First-principles data

When monoclinic HfO2 (P21/c) is calculated with DFT-r2SCAN, the shear modulus is 103 GPa and the E-modulus is 265 GPa. In the lab, HfO2 (P21/c) shows a shear modulus of 109.2 GPa (powder, sonic resonance at room temperature) and a Young's modulus of 240 GPa (monoclinic, 298 K).
When CoIr (Pnma) is calculated with DFT-r2SCAN, the shear modulus is 124 GPa and the E-modulus is 322 GPa.
When Be2SiO4 (I-42d) is calculated with DFT-r2SCAN, the shear modulus is 128 GPa and the E-modulus is 317 GPa. In the lab, Be2SiO4 (phenacite, R-3) shows a shear modulus of 98.9 GPa (single crystal, 298 K, isotropic average).
We ran DFT-r2SCAN on MgC2 (P42/mnm) and found that its shear modulus is 29 GPa and its E-modulus is 78 GPa.
When FeIr3 (P63/mmc) is calculated with DFT-r2SCAN, the shear modulus is 137 GPa and the E-modulus is 358 GPa.
When FeSbO3 (Cmc21) is calculated with r2SCAN+U, the shear modulus is 40 GPa and the E-modulus is 102 GPa.
When Ca2PbSnTeSe3 (R3m) is calculated with r2SCAN+rVV10, the shear modulus is 31 GPa and the E-modulus is 78 GPa.
We ran DFT-r2SCAN on rocksalt LaBi and found that its shear modulus is 30 GPa and its E-modulus is 75 GPa.